WSTe, two-dimensional (2D) nanosheet, two layers, turned 180°, S over W by PET-OMAD-S+D3(BJ) (machine-learned potential) => binding energy per unit area between the two layers 1.064 J/m2
NaLiNb2O6 (R3) by DFT-PBE (remark: doubtful: the result may have an error that comes from the set-up or the analysis) => conduction-band effective mass 1.41 m_e
InGaSSe, two-dimensional (2D) nanosheet, two layers, parallel, Se over S by RPBE+D3 (remark: doubtful) => CBM depth below vacuum 5.01 eV
ZrSeTe, two-dimensional (2D) nanosheet, two layers, parallel, Se over Se by DFT-PBEsol (remark: doubtful) => WF 4.97 eV
monoclinic LuScPBi (P2_1/m), 2 + 2 superlattice by DFT-PBEsol => average distance from Lu to its 6 nearest neighbors 2.883 Å, average distance from Sc to its 6 nearest neighbors 2.829 Å
ordered AlSe0.5S0.5, two-dimensional (2D) nanosheet, two layers, parallel, Se over Al by PBE+D3(BJ) => cell length a 3.637 Å, mean distance to the closest neighbouring atom 2.383 Å, thickness d from the bottommost to the topmost atom 12.82 Å, center-to-center interlayer distance 8.003 Å
WS2, sheet, two layers, turned 180°, S over a hollow by PBE+D3(BJ) => CBM depth below vacuum 3.86 eV
Co2PdPtNi4 (P2/m), 1 + 1 superlattice by PET-OMat-S (machine-learned potential) => average volume per atom 12.1 Å^3/atom
InS (indium monosulfide), two-dimensional (2D) nanosheet, two layers, parallel, S over S by PBE+D3(BJ) => ionisation energy 6.19 eV
SiTe2 (silicon ditelluride), two-dimensional (2D) nanosheet, two layers, parallel, Te over a deeper Te by PBE+D3(BJ) => WF 4.72 eV
trigonal AuNiPdSn (P3m1) by DFT (LDA) => DOS near E_F (about ±0.4 eV) 0.513 states/eV per atom
trigonal In3GaTeSeS2 (P3m1), 3 + 3 superlattice by PET-OMat-S+D3(BJ) (machine-learned potential) => formation energy per atom -0.48 eV per atom
HfTiSiGe (Pmmm), 1 + 1 superlattice by DFT-PBEsol => average volume per atom 16.4 Å^3/atom
monoclinic Mg3In3SiGe (Pm), 1 + 1 superlattice by RPBE => DOS near E_F (about ±0.4 eV) 0.375 states/eV per atom
MoS2 (molybdenum disulfide), two-dimensional (2D) nanosheet, two layers, turned 180°, S over Mo by optB88-vdW => CBM depth below vacuum 4.48 eV
WMoS4 (P-6m2) by HSE06@PBE => calculated electronic band gap 1.29 eV [experiment: WMoS4 (alloy, P63/mmc): band gap 1.4 eV (photoluminescence at ambient conditions)]